Calculated properties

| Crystal | Symmetry | System | measured | Functional | Remark | Result |
|---|---|---|---|---|---|---|
| Sc2GaBi3 | P-6m2 | neutral Ga interstitial, 24-atom cell | - | PBE | - | density of states within about 0.4 eV of the Fermi level 0.572 states/eV per atom |
| NbMoW$_2$Se$_8$ | Pmm2 | - | - | r²SCAN+D3(BJ) | - | density of states within about 0.4 eV of the Fermi level 0.305 states/eV per atom; energy of mixing from NbW3Se8 and NbMo3Se8 in the Pmm2 structure 1.149 meV/atom |
| TaMoSSe$_3$ | P3m1 | - | - | LAK | doubtful | density of states within about 0.4 eV of the Fermi level 0.326 states/eV per atom |
| B2 ZrRu | Pm-3m | neutral Zr-on-Ru antisite, 32-atom cell | - | PBE | - | density of states within about 0.4 eV of the Fermi level 0.512 states/eV per atom |
| Sn$_6$C$_5$Ge | P3m1 | point defect N$_{\mathrm{C}}$ (site 2 of 5), with 20% nitrogen | - | RPBE | doubtful: the average over energy may be far from the value at the Fermi level itself, and can even change the other way | density of states within about 0.4 eV of the Fermi level 0.282 states/eV per atom |
| 1T-PtSe2 | P-3m1 | neutral Pt vacancy, under -2% of biaxial strain in the (0001) plane, 27-atom cell | - | PBE+D3(BJ) | - | density of states within about 0.4 eV of the Fermi level 0.294 states/eV per atom |
| NiCo$_2$S$_4$ | I4$_1$/amd | - | - | revTPSS | - | density of states within about 0.4 eV of the Fermi level 0.501 states/eV per atom |
| Ru$_5$Pt$_3$ | Pmm2 | point defect V$_{\mathrm{Ru}}^{0}$ (site 4 of 5), periodic cell with 32 atoms | - | r²SCAN | - | density of states within about 0.4 eV of the Fermi level 1.139 states/eV per atom |
| TiSi | Cmmm | point defect V$_{\mathrm{Si}}^{0}$, periodic cell with 32 atoms | - | WC | - | density of states within about 0.4 eV of the Fermi level 0.684 states/eV per atom |
| Ru$_2$Ir$_5$Co$_5$ | P3m1 | - | - | LDA | - | density of states within about 0.4 eV of the Fermi level 1.259 states/eV per atom; spin polarisation near the Fermi level -0.96 %; largest spin moment on one atom 1.379 μB |
| NbWSn$_2$S$_8$ | Cm | - | - | optB86b-vdW | - | density of states within about 0.4 eV of the Fermi level 0.373 states/eV per atom |
| B2NAs | C2/m | under +3% of biaxial strain in the (010) plane (on the ordered crystal's own axes) | - | PBEsol | - | density of states within about 0.4 eV of the Fermi level 0.124 states/eV per atom |
| WMoN$_2$ | P6$_3$/mmc | point defect S$_{\mathrm{N}}$, 1 of 16 replaced | - | AM05 | - | density of states within about 0.4 eV of the Fermi level 0.443 states/eV per atom |
| Mo₃ReS₆Se₂ | Cm, #8 | neutral missing molybdenum atom (site 2 of 3), 24-atom cell | - | r²SCAN+D3(BJ) | - | density of states within about 0.4 eV of the Fermi level 0.370 states/eV per atom |
| Ti$_4$PtNi$_3$Si$_4$ | Pm | point defect V$_{\mathrm{Ni}}^{0}$ (site 1 of 3), periodic cell with 24 atoms | - | LDA | - | density of states within about 0.4 eV of the Fermi level 0.613 states/eV per atom |
| In$_6$Al | C2/m | point defect H$_{\mathrm{i}}^{0}$, periodic cell with 35 atoms | - | LDA | - | density of states within about 0.4 eV of the Fermi level 0.435 states/eV per atom |
| WZrMo$_2$Se$_8$ | Pmm2 | - | - | optB88-vdW | - | density of states within about 0.4 eV of the Fermi level 0.349 states/eV per atom |
| CaAu$_5$ | F-43m | point defect V$_{\mathrm{Ca}}^{0}$, periodic cell with 24 atoms | - | PBEsol | - | density of states within about 0.4 eV of the Fermi level 0.231 states/eV per atom |
| ZrSb | P213 | (001) surface, 5.6 Å film | - | BLYP | - | density of states within about 0.4 eV of the Fermi level 0.547 states/eV per atom |
| Ga$_2$Al$_3$ | Immm | point defect H$_{\mathrm{i}}^{0}$, periodic cell with 35 atoms | - | PBEsol | - | density of states within about 0.4 eV of the Fermi level 0.382 states/eV per atom |
| NbWTe3S | - | sheet | - | PBEsol | doubtful | density of states within about 0.4 eV of the Fermi level 0.545 states/eV per atom |
| In$_2$AlGa$_5$ | Fmmm | point defect Hg$_{\mathrm{Ga}}$ (12-fold site), with 20% mercury | - | LDA | - | density of states within about 0.4 eV of the Fermi level 0.403 states/eV per atom |
| Mo$_2$CuAl$_5$ | P4/mmm | - | - | PBE | - | density of states within about 0.4 eV of the Fermi level 0.189 states/eV per atom |
| Ti$_2$CN | P4/mmm | - | Ti2CN (alloy, Fm-3m): Young's modulus 430 GPa (sound velocity), Poisson's ratio 0.17 (sound velocity) | PBEsol | - | density of states within about 0.4 eV of the Fermi level 0.307 states/eV per atom; shear modulus (Hill average) 210.4 GPa; Young's modulus (Hill average) 507.0 GPa; energy of mixing from TiN and TiC in the Fm-3m structure -35.20 meV/atom; Poisson's ratio (Hill average) 0.205; longitudinal speed of sound in a polycrystal 10.36 km/s |
| TiTaNbAl$_9$ | Cm | - | - | LDA | - | density of states within about 0.4 eV of the Fermi level 0.270 states/eV per atom; energy of mixing from TiNb2Al9 and TiTa2Al9 in the C2/m structure -0.354 meV/atom |
| MoSi$_4$C$_5$ | P3m1 | - | - | PBE | doubtful: the average over energy may be far from the value at the Fermi level itself, and can even change the other way | density of states within about 0.4 eV of the Fermi level 0.224 states/eV per atom |
| SiSn | Pmma | - | - | PBE | - | density of states within about 0.4 eV of the Fermi level 0.122 states/eV per atom; shear modulus (Hill average) 33.53 GPa; Young's modulus (Hill average) 83.41 GPa |
| SnGe$_3$ | P6$_3$mc | - | - | optB88-vdW | - | density of states within about 0.4 eV of the Fermi level 0.106 states/eV per atom |
| A15 Zr$_3$Sn | - | point defect Sb$_{\mathrm{Sn}}$, 1 of 8 replaced | - | PBEsol | - | density of states within about 0.4 eV of the Fermi level 1.285 states/eV per atom |
| CuAu$_3$Ag$_2$Sn$_2$ | Pn-3m | - | - | optB88-vdW | - | density of states within about 0.4 eV of the Fermi level 0.236 states/eV per atom |
| Sc$_3$InAl$_2$Sb$_6$ | P4mm | - | - | r²SCAN | - | density of states within about 0.4 eV of the Fermi level 0.385 states/eV per atom |
| SnSi$_3$Ge$_4$ | P3m1 | point defect Bi$_{\mathrm{Sn}}$, 1 of 4 replaced | - | PBEsol | - | density of states within about 0.4 eV of the Fermi level 0.154 states/eV per atom |